DFT results

[r2SCAN+rVV10] SnS [P3m1] (remark: doubtful: two programs disagree under rev-vdW-DF2): lattice parameter c = 4.535 Å
[DFT-r2SCAN] CaMgSe2 [P4/mmm], -0.5% equibiaxial strain in (100): lattice parameter c = 5.708 Å, D_calc = 3.945 g/cm³, average nearest-neighbor distance = 2.854 Å, shortest Ca–X distance (X in the first shell) = 2.854 Å, longest Ca bond length in the first coordination shell = 2.863 Å, out-of-plane strain ε⊥ for the (100) orientation = 0.295 %
[DFT-r2SCAN] GeSi8C [R3m], +1% equibiaxial strain in (10-10): lattice parameter c = 46.39 Å, D_calc = 2.748 g/cm³, average nearest-neighbor distance = 2.227 Å, shortest Si–X distance (X in the first shell) = 1.921 Å, longest Si bond length in the first coordination shell = 2.410 Å, out-of-plane strain ε⊥ for the (10-10) orientation = -0.580 %
[DFT-r2SCAN] ordered In0.25Ga0.75N [P-4m2], +0.75% axial strain in the [100] direction: lattice parameter c = 9.275 Å, D_calc = 6.340 g/cm³, average nearest-neighbor distance = 1.986 Å, shortest N–X distance (X in the first shell) = 1.961 Å, longest N bond length in the first coordination shell = 2.137 Å, mean transverse strain ε_trans = -0.200 %
[DFT-r2SCAN] CuBiOTe [P4/nmm], -0.75% axial strain in the [100] direction: lattice parameter c = 9.674 Å, D_calc = 8.864 g/cm³, average nearest-neighbor distance = 2.493 Å, shortest O–X distance (X in the first shell) = 2.343 Å, longest O bond length in the first coordination shell = 2.354 Å, mean transverse strain ε_trans = 0.233 %; vs experiment: unstrained CuBiOTe (P4/nmm): a = 4.042, c = 9.532 Å (powder XRD)
[HSE06+D3] ZrAs2O6F2 [P-3m1], at 2 GPa (remark: doubtful: two programs disagree under rVV10): lattice parameter c = 5.413 Å, change in cell volume = -10.62 %
[DFT-r2SCAN] TiPd7 [I4/mmm], -1.2% equibiaxial strain in (100): lattice parameter c = 15.42 Å, D_calc = 11.15 g/cm³, average nearest-neighbor distance = 2.700 Å, shortest Ti–X distance (X in the first shell) = 2.675 Å, longest Ti bond length in the first coordination shell = 2.767 Å, out-of-plane strain ε⊥ for the (100) orientation = 1.733 %
[DFT-r2SCAN] SrAgGe3 [Fmm2]: lattice parameter c = 10.47 Å, D_calc = 6.258 g/cm³, average nearest-neighbor distance = 2.768 Å, mean separation ⟨d⟩ between strontium and its 18 closest neighbors = 3.533 Å